First-principles data

[r2SCAN+U] 6H-strontium manganese trioxide in P63/mmc: gap slope with pressure = 23.0 meV/GPa, calculated gap slope with log volume = -3.59 eV, calculated least direct gap slope with log volume = -3.59 eV, log moment slope with log volume = 0.43, hydrostatic bulk modulus = 156 GPa [experimental value: bulk modulus = 143.7 GPa (6-layer polytype, powder, synchrotron XRD in diamond anvil cell)]